AlCo$_{6}$Sn$_{5}$ [Cmmm, No. 65], biaxial ε$_{∥}$ = +1.2%, (010) plane; HSE06; calculated E$_{gap}$: 0.00 eV
BiLiO$_{2}$ [P2$_{1}$/m, No. 11]; r2SCAN+D3(BJ); calculated E$_{gap}$: 2.78 eV
Co$_{6}$Hf$_{2}$Sc$_{3}$Ta [Cmmm, No. 65]; optB88-vdW; near-Fermi-level density of states (DOS, window half-width ≈ 0.4 eV): 0.816 states/eV per atom; degree of spin polarisation around E$_{F}$: 6.29 %; largest atomic spin magnetic moment: 0.795 Bohr magnetons
W3In [P4/mmm]; rev-vdW-DF2; ΔH$_{f}$: 0.47 eV per atom
BaGaPd$_{2}$ [R$\bar{3}$m, No. 166], (0001) biaxial strain, ε$_{∥}$ = -1.5%, ε$_{⊥}$ = 0; LDA; near-Fermi-level density of states (DOS, window half-width ≈ 0.2 eV): 0.459 states/eV per atom; avg. Fermi velocity v$_{F}$: 5.185 10⁵ m/s
C$_{7}$H$_{6}$FN$_{3}$O$_{4}$S$_{2}$ [P1, No. 1], (001) biaxial strain, ε$_{∥}$ = +2.4%, ε$_{⊥}$ = 0; revTPSS; calculated E$_{gap}$: 3.67 eV
C4H5N3O2 [P1]; DD-r2SCANH; calculated E$_{gap}$: 5.05 eV
D019 Fe$_{3}$Ga, uud spin arrangement; PBEsol; net magnetization: 0.26 Bohr magnetons per atom
Zr6ZnBi2 [P-62m]; PET-MAD-S 1.6 (machine-learned potential) (remark: without LO-TO splitting); ω$_{max}$(Γ): 238 cm^-1
C$_{5}$H$_{5}$NSe$_{3}$ [P$\bar{1}$, No. 2]; HLE17; calculated minimum vertical band gap: 1.207 eV
B$_{2}$FeIrLa [I$\bar{4}$m2, No. 119]; r2SCAN; near-Fermi-level density of states (DOS, window half-width ≈ 0.2 eV): 0.372 states/eV per atom
Cr$_{2}$Hf$_{3}$Si$_{4}$Ti [Amm2, No. 38], +2% [100] uniaxial strain; MS1; calculated E$_{gap}$: 0.00 eV
BaAg2IrF8 [P2/m], +4.5% biaxial strain in the (100) plane; r2SCAN; longest center-to-vertex distance in the F coordination polyhedron: 3.037 Å; out-of-plane strain ε$_{⊥}$ for the (100) orientation: -3.579 %
A-type Lu$_{2}$O$_{3}$; GAM; volume: 13.6 Å^3/atom [observed: Lu2O3 (I213): volume 13.94 Å³/atom (diffraction)]
AcBa$_{2}$I$_{2}$LaO$_{4}$ [Amm2, No. 38]; HSE06; calculated E$_{gap}$: 4.68 eV
Ag$_{2}$SiTe$_{3}$ [Imm2, No. 44]; MS-B86bl; volume: 30.3 Å^3/atom